Formula  Symmetry  System  Theory  Remark  Result  measured
Na3AlAs2  Ibam  -  r²SCAN+rVV10  -  shear modulus 15 GPa; Young's modulus 38 GPa  -
CoGeS  P2₁/c  -  HSE06  -  calculated band gap 0.43 eV  -
ZnAl2O4 spinel  Fd-3m  -  r²SCAN0  -  volume 9.2 Å³ per atom  volume 9.44 Å³/atom (diffraction)
Cd₂Zn₂TeS₃  C2  -  derived from AMSET without the carriers' screening of phonons (r²SCAN's bands fitted to HSE06's, with spin-orbit coupling), and from the phonons' Boltzmann equation (r²SCAN+rVV10)  -  peak figure of merit with holes at 600 K for the lattice scaled from 300 K 0.149  -
Pd₂Bi  I4/mmm  -  r²SCAN+rVV10  -  volume 18.3 Å³ per atom  -
Sr₆YMn(BO₃)₆  P-1  temperature: 300  HSE06  without scattering by spins  lattice thermal conductivity in its best direction at 300 K by the Boltzmann equation in HSE06 1.72 W/(m K); mean lattice thermal conductivity with one isotope of each element at 300 K by the Boltzmann equation in HSE06 1.57 W/(m K); lattice thermal conductivity along a at 300 K by the Boltzmann equation in HSE06 1.55 W/(m K); lattice thermal conductivity along b at 300 K by the Boltzmann equation in HSE06 1.55 W/(m K); lattice thermal conductivity along c at 300 K by the Boltzmann equation in HSE06 1.46 W/(m K)  -
Ba₃BiO  Pm-3m  -  r²SCAN+rVV10  -  shear modulus 24 GPa; Young's modulus 62 GPa  -
Li₂Fe₃F₈  P-1  -  HSE06 with independent particles  -  Abbe number on HSE06's bands 70.1; electronic permittivity by independent particles on HSE06's bands 2.16; absorption coefficient at 193 nm on HSE06's bands 1.68 per μm  -
Sc5GeTe4  C2/m  -  r²SCAN+rVV10  -  volume 24.4 Å³ per atom  -
LaSc₄Pd₅  P4/mmm  -  r2SCAN  -  density 7.42 g/cm³; energy above competing phases 18 meV/atom; cohesive energy 4.93 eV/atom; states at Fermi level 0.52 per eV per atom  -
ScZr2In  I4/mmm  (116) surface  r2SCAN  -  surface energy 1.65 J/m²  -
Y₄InN₃  P6₃/mmc  -  r2SCAN  -  formation energy -1.60 eV per atom  -